{"compound": "GeSb4SnTe8", "system": "2D sheet, +2% equibiaxial in-plane strain", "method": "HSE06", "conduction band minimum below the vacuum level [eV]": 4.4}
{"compound": "WS2", "space_group": "P63/mmc", "system": "-1% biaxial strain in the (0001) plane", "method": "LDA", "remark": "without LO-TO splitting", "top zone-centre optical mode [1/cm]": 447, "expt.": "WS2 (P63/mmc): highest zone-centre phonon = 438 cm⁻¹ (at 300 K, by infrared reflectance, on a pressed pellet)"}
{"compound": "Pb3Se2Te", "space_group": "C2/m", "system": "C2/m-type ordering", "method": "LAK", "remark": "doubtful: it includes the strain energy of another functional's geometry", "formation energy [eV per atom]": -0.6}
{"compound": "CaCu5-type Co5Y", "system": "(0001) in-plane biaxial strain of +2.25%", "method": "PBE", "net magnetization [μB/atom]": 1.2, "expt.": "unstrained Co5Y (P6/mmm): saturation moment per atom = 1.388 μB"}
{"compound": "RuRhCo2", "space_group": "P4/mmm", "method": "r²SCAN", "net magnetization [μB/atom]": 1.3}
{"compound": "SiWO5", "space_group": "Pm", "method": "PBEsol", "remark": "doubtful", "directional harmonic mean hole mass ⟨1/m_h*⟩⁻¹ [m_0]": 3.479}
{"compound": "Al4BaSi3", "space_group": "P4/mmm", "system": "lattice fixed to that of BaMg4Si3", "method": "PBE", "density of states within about 0.2 eV of the Fermi energy [states/eV per atom]": 0.358, "elastic stiffness constant C11 [GPa]": 41.84, "elastic stiffness constant C12 [GPa]": 45.49, "elastic stiffness constant C13 [GPa]": 29.24, "elastic stiffness constant C33 [GPa]": 22.15, "elastic stiffness constant C44 [GPa]": 7.02}
{"compound": "BaCaO6Ti2", "space_group": "P4/mmm", "method": "PBE", "remark": "doubtful", "directional harmonic mean hole mass ⟨1/m_h*⟩⁻¹ [m_0]": 1.194}
{"compound": "Ag9InSn2", "space_group": "P-6m2", "method": "PBE", "remark": "without LO-TO splitting", "top zone-centre optical mode [1/cm]": 152}
{"compound": "IrNi7Si8", "space_group": "Cm", "system": "+2% biaxial strain in the (001) plane", "method": "PBEsol", "density of states within about 0.4 eV of the Fermi energy [states/eV per atom]": 0.266, "strain energy per atom [meV atom⁻¹]": 9.095, "mean in-plane stress (negative in compression) [GPa]": 5.745}
{"compound": "Sr2SnPbO6", "space_group": "P4/mmm", "system": "at 6 GPa", "method": "r²SCAN", "volume [A^3/atom]": 14}
{"compound": "rutile-type IrO2", "system": "uniaxially strained by -1% along [110]", "method": "PBEsol", "lowest q = 0 optical phonon frequency ν_opt (minus sign if imaginary) [1/cm]": 173.8}